Calculated properties

- Cr5B2P (Fmmm): DFT (r2SCAN) DOS near EF (about ±0.4 eV) 0.928 states/eV per atom
- Fe6Co (R-3m), (0001) surface, 5.7 Å film: DFT (r2SCAN) (remark: doubtful: it includes the strain energy of another functional's geometry) surface energy σ 2.93 J/m2
- Ge2BiSbSe5 (Cm): DFT-LDA E_f -0.24 eV per atom
- ordered In0.5Ga0.5S0.5Te0.5 (R3m), two-dimensional (2D) nanosheet, 1 layer: optB88-vdW (remark: doubtful: it includes the strain energy of another functional's geometry) E_f -0.40 eV per atom
- Cu7GaSi2 (I4/mmm), (100) slab, 7.9 Å film: hybrid DFT (HSE06) (remark: doubtful: it includes the strain energy of another functional's geometry) surface energy σ 1.06 J/m2
- LaYInGa (P4mm), (110) slab, 7.8 Å film: DFT-LDA (remark: doubtful: it includes the strain energy of another functional's geometry) surface energy σ 1.12 J/m2
- MgHgZn2S4 (Cm): OFR2 E_f -0.86 eV per atom
- Ag2Mo2O7 (P-1), substitutional W impurity at the Mo site (4-fold site), 1 in 8: hybrid DFT (HSE06) (remark: doubtful: this method may have relaxed the cell to another structure than the given one) calculated largest Eg near the Fermi energy 3.402 eV, calculated energy gap between occupied and unoccupied states 3.402 eV [observed: undoped Ag2Mo2O7 (P-1): band gap = 2.63 eV (diffuse reflectance)]
- CoO8Cl2 (R-3), two-dimensional (2D) nanosheet, 1 layer: DFT-LDA net magnetization 0.27 μB/atom
- Nb2V3Al (P63/mmc), substitutional Mn impurity at the Nb site, 1 in 12: DFT (PBEsol) DOS near EF (about ±0.4 eV) 1.035 states/eV per atom, spin polarisation of the electronic states near the Fermi level -0.69 %, net spin magnetization integrated over the cell 0.990 Bohr magnetons, maximum local spin moment 2.037 Bohr magnetons
- Pd2ZnIn (Fm-3m): DFT (r2SCAN) cell volume per atom 15.8 Å3/atom
- BaBi4O6Br2 (I4/mmm): DFT-LDA (remark: doubtful) DOS near EF (about ±0.4 eV) 0.170 states/eV per atom
- OsAl (Pm-3m), (110) surface, 8.5 Å film: HSEsol (remark: doubtful: it includes the strain energy of another functional's geometry) surface energy σ 2.86 J/m2
- Sc2AuAg3 (P4mm), substitutional W impurity at the Sc site (next to 9 Ag and 1 Au), 1 in 8: optB88-vdW DOS near EF (about ±0.4 eV) 0.421 states/eV per atom
- IrRh4In5 (P4/mmm): hybrid DFT (HSE06) (remark: doubtful: it includes the strain energy of another functional's geometry) E_f -0.57 eV per atom
- SrAuP (I41md), (100) slab, 4.3 Å film: r2SCAN+D3(BJ) valence band maximum below the vacuum level 1.99 eV